Within GGA-PBEsol, zinc-blende TaC is found to have a V/N of 13.7 Å^3/atom. As measured, TaC (Fm-3m) has a volume of 11.04 Å³/atom (diffraction).

W2MoCo (Fm-3m) (+0.8% uniaxial strain along [111]) was studied in SevenNet-0 (machine-learned potential), where its V/N equals 14.9 Å^3/atom.

Within rev-vdW-DF2, In2SeS (P-6m2, #187) ((0001) plane strained biaxially by +1%) is found to have a V/N of 28.8 Å^3/atom.

HgO (F-43m, #216) was studied in SevenNet-0+D3(BJ) (machine-learned potential), where its V/N equals 18.0 Å^3/atom. When HgO (Imm2) is measured, the volume is 16.13 Å³/atom (diffraction).

Co4GeSi3 (Pm, #6) (pressurized to 16 GPa) was studied in GGA-PBE, where its V/N equals 11.1 Å^3/atom.

B4 MgSe was studied in PET-OMAD-S+D3(BJ) (machine-learned potential), where its V/N equals 25.3 Å^3/atom.

SnC5Si2 (P3m1, #156) was studied in PW91, where its V/N equals 11.1 Å^3/atom.

Within GGA-PBEsol, cubic InN is found to have a V/N of 15.4 Å^3/atom. As measured, InN (P63mc) has a volume of 15.39 Å³/atom (diffraction).